Na4Li2PSb (Amm2) was studied in HSE12s, where its volume equals 23.9 Å^3/atom.
cubic nickel germanide (NiGe) (P213) was studied in rMS-RPBEl, where its volume equals 12.7 Å^3/atom. Experimentally, NiGe (Pnma) has a volume of 13.40 Å³/atom (diffraction).
L12 TiPd3 (Pm-3m) (+2% biaxial strain in the (001) plane) was studied in HSEsol, where its volume equals 14.5 Å^3/atom. Measurements on unstrained TiPd3 (Pm-3m) find a volume of 13.94 Å³/atom (diffraction).
trigonal LiLuTe2 (P-3m1) was studied in r2SCAN+D3(BJ)-ATM, where its volume equals 27.1 Å^3/atom.